Computed values

PdPtAgGa [I4/mmm, No. 139] by AM05 (remark: doubtful: it includes the strain energy of another functional's geometry) => ΔE_f -0.43 eV/atom
LaAl3 [Pmmn] by r²SCAN+SOC => ΔE_f -0.44 eV/atom; vs observed: LaAl3 (P63/mmc): formation enthalpy = -176 kJ/mol, or -0.456 eV/atom (powder, direct calorimetry)
ZnCd2Ge3As6 [C2, No. 5] by vdW-DF-cx (remark: doubtful: it includes the strain energy of another functional's geometry) => ΔE_f 0.00 eV/atom
Ta5W [P-3m1] by SevenNet-0 (machine-learned potential) => ΔE_f -0.07 eV/atom